Simulation summary

According to r²SCAN, a P-on-As substitution in tetragonal Ca2ZnNAs (#123) (dopant: P, 12.5%) has a lattice constant a of 4.863 Å, a lattice constant c of 3.894 Å, a mean distance from the doped site to its 12 nearest neighbours of 3.214 Å and a change in volume per atom of -0.390 %.
At the r²SCAN level, an Au-on-Pt substitution in delafossite PtCoO2 (site fraction 1/7) shows a lattice constant a of 2.832 Å, a lattice constant c of 17.84 Å, a mean distance from the doped site to its 2 nearest neighbours of 2.051 Å and a change in volume per atom of 1.025 %.
According to r²SCAN, a Cu-on-Co substitution (8-fold site) in hexagonal Co5Si3 (#193) (site fraction 1/20) (remark: doubtful: the cells may be in different spin or electronic states, so their differences needn't come from the stated change) has a lattice constant a of 6.590 Å, a lattice constant c of 4.665 Å, a mean distance from the doped site to its 8 nearest neighbours of 2.374 Å and a change in volume per atom of 0.298 %.
At the r2SCAN+D3(BJ) level, an Ag-on-In substitution (site 1 of 2) in epsilon-InSe (site fraction 1/16) shows a lattice constant a of 4.060 Å, a lattice constant c of 16.39 Å, a mean distance from the doped site to its 4 nearest neighbours of 2.600 Å and a change in volume per atom of -1.107 %.
At the r²SCAN level, a Zn-on-Cu substitution in tetragonal Cu2GaAlS4 (#121) (dopant: Zn, 25%) shows a lattice constant a of 5.388 Å, a lattice constant c of 10.56 Å, a mean distance from the doped site to its 4 nearest neighbours of 2.339 Å and a change in volume per atom of 3.981 %.
According to r²SCAN, a Ga-on-Ir substitution in A15 Nb3Ir (dopant: Ga, 12.5%) has a lattice constant a of 5.149 Å, a mean distance from the doped site to its 12 nearest neighbours of 2.876 Å and a change in volume per atom of 0.014 %.
According to r²SCAN, tetragonal Ti2TaNbCo12 (#123) has a lattice constant a of 7.145 Å and a lattice constant c of 3.568 Å.
According to r2SCAN+D3(BJ), an As-on-Se substitution (site 4 of 5) in trigonal Mo3VS3Se5 (#156) (site fraction 1/15) has a lattice constant a of 3.260 Å, a lattice constant c of 25.12 Å, a mean distance from the doped site to its 3 nearest neighbours of 2.517 Å and a change in volume per atom of -0.470 %.
According to r²SCAN, a Zn-on-Ti substitution in anatase (TiO2) (site fraction 1/10) has a lattice constant a of 3.778 Å, a lattice constant c of 9.657 Å, a mean distance from the doped site to its 6 nearest neighbours of 2.040 Å and a change in volume per atom of 0.777 %.
According to r²SCAN, GaAl3As2P2 (Pm) has a lattice constant a of 5.560 Å, a lattice constant b of 3.940 Å and a lattice constant c of 7.883 Å.
According to r²SCAN, cubic Li3BaNb4O12 (#204) has a lattice constant a of 7.721 Å.
At the PBEsol level, an As-on-Se substitution in cubic Hg3Se2Cl2 (#199) (site fraction 1/8) shows a lattice constant a of 9.147 Å, a mean distance from the doped site to its 3 nearest neighbours of 2.517 Å and a change in volume per atom of 1.768 %.
At the r²SCAN level, a Cl-on-S substitution (site 2 of 10) in triclinic CuZn3InS5 (#1) (dopant: Cl, 5%) shows a lattice constant a of 6.339 Å, a lattice constant b of 6.713 Å, a lattice constant c of 10.18 Å, a mean distance from the doped site to its 4 nearest neighbours of 2.622 Å and a change in volume per atom of 1.222 %.
According to r²SCAN, orthorhombic CoNi3Ge2Si2 (#38) has a lattice constant a of 3.225 Å, a lattice constant b of 6.302 Å and a lattice constant c of 9.461 Å.
According to PBEsol, an Os-on-Ru substitution in tetragonal EuRu2P2 (#139) (site fraction 1/10) has a lattice constant a of 4.028 Å, a lattice constant c of 9.895 Å, a mean distance from the doped site to its 4 nearest neighbours of 2.329 Å and a change in volume per atom of 0.132 %.
According to r²SCAN, rhombohedral SrRuIr2Ga4 (#166) has a lattice constant a of 4.213 Å and a lattice constant c of 27.59 Å.
At the PBEsol level, Mg substituting for Mn in MnNi6Sb (P-6m2) (25% Mg) (remark: not the ground state) shows a lattice constant a of 5.118 Å, a lattice constant c of 4.138 Å, a mean distance from the doped site to its 12 nearest neighbours of 2.596 Å and a change in volume per atom of 0.758 %.
At the r²SCAN level, a Hf-on-Sc substitution (12-fold site) in hexagonal Sc6ZnSb2 (#189) (dopant: Hf, 5.56%) shows a lattice constant a of 7.739 Å, a lattice constant c of 3.912 Å, a mean distance from the doped site to its 12 nearest neighbours of 3.154 Å and a change in volume per atom of -0.510 %.
At the r²SCAN level, a Ga-on-Cd substitution (site 1 of 3) in monoclinic MgCd2Se3 (#12) (site fraction 1/12) shows a lattice constant a of 13.17 Å, a lattice constant b of 3.967 Å, a lattice constant c of 11.21 Å, a mean distance from the doped site to its 6 nearest neighbours of 2.725 Å and a change in volume per atom of -0.636 %.
At the r2SCAN+D3(BJ) level, monoclinic SO3 (#14) shows a lattice constant a of 6.091 Å, a lattice constant b of 4.046 Å and a lattice constant c of 8.957 Å. In the lab, SO3 (P21/c) shows a = 6.2, b = 4.06, c = 9.31 Å (X-ray diffraction, on the paper's own axes).
According to r²SCAN, monoclinic Sc5SiS5 (#12) has a lattice constant a of 11.76 Å, a lattice constant b of 5.248 Å, a lattice constant c of 7.425 Å, a density of 3.154 g/cm³, a mean distance to the nearest neighbour of 2.594 Å and a β of the conventional cell of 108.4 °.
According to r²SCAN, a Cd-on-Al substitution in tetragonal MgTi2Ir2Co2Al (#115) (site fraction 1/4) has a lattice constant a of 4.286 Å, a lattice constant c of 6.043 Å, a mean distance from the doped site to its 8 nearest neighbours of 2.683 Å and a change in volume per atom of 1.331 %.
At the PBEsol level, tetragonal La2Y2O (#123) shows a lattice constant a of 5.242 Å and a lattice constant c of 4.626 Å.
At the PBEsol level, monoclinic Ga13Pb2As12Sb3 (#8) (well-separated dopants) shows a lattice constant a of 7.233 Å, a lattice constant b of 12.54 Å, a lattice constant c of 17.00 Å and a shortest distance between the two Pb atoms of 6.901 Å.
At the PBEsol level, rhombohedral TaNb6Co6 (#166) shows a lattice constant a of 4.921 Å, a lattice constant c of 25.76 Å, a density of 10.07 g/cm³, a mean distance to the nearest neighbour of 2.516 Å and a shortest distance between two atoms of 2.401 Å.
According to r²SCAN, a Rh-on-Si substitution (next to 4 Hf and 4 Si) in monoclinic HfSi2 (#15) (site fraction 1/20) has a lattice constant a of 3.674 Å, a lattice constant b of 14.50 Å, a lattice constant c of 3.648 Å, a mean distance from the doped site to its 8 nearest neighbours of 2.675 Å and a change in volume per atom of 0.053 %.
At the r²SCAN level, hexagonal PdPtSn (#189) shows a lattice constant a of 7.291 Å and a lattice constant c of 3.397 Å.
According to r²SCAN, an Y-on-Sc substitution (6-fold site) in rhombohedral Sc7Cl12 (#148) (site fraction 1/14) has a lattice constant a of 12.90 Å, a lattice constant c of 8.898 Å, a mean distance from the doped site to its 6 nearest neighbours of 2.671 Å and a change in volume per atom of 1.038 %.
At the r²SCAN level, an isolated sheet of Cu2TiTe3 shows a lattice constant a of 3.874 Å, a lattice constant b of 11.21 Å and a height between the outermost atoms of 3.703 Å.
According to r²SCAN, a Cu-on-Au substitution in tetragonal Ca2Pd3AuSi4 (#115) (site fraction 1/4) has a lattice constant a of 4.217 Å, a lattice constant c of 9.872 Å, a mean distance from the doped site to its 4 nearest neighbours of 2.407 Å and a change in volume per atom of -0.937 %.
According to PBEsol, MnAlSi (P4/nmm) has a lattice constant a of 3.789 Å, a lattice constant c of 5.707 Å, a density of 4.460 g/cm³, a mean distance to the nearest neighbour of 2.428 Å and a mean distance from Si to its 9 nearest neighbours of 2.539 Å.
At the r²SCAN level, a Mg-on-Al substitution (site 2 of 3) in orthorhombic InAl6N7 (#44) (dopant: Mg, 16.7%) shows a lattice constant a of 3.138 Å, a lattice constant b of 22.50 Å, a lattice constant c of 4.546 Å, a mean distance from the doped site to its 4 nearest neighbours of 2.072 Å and a change in volume per atom of 3.707 %.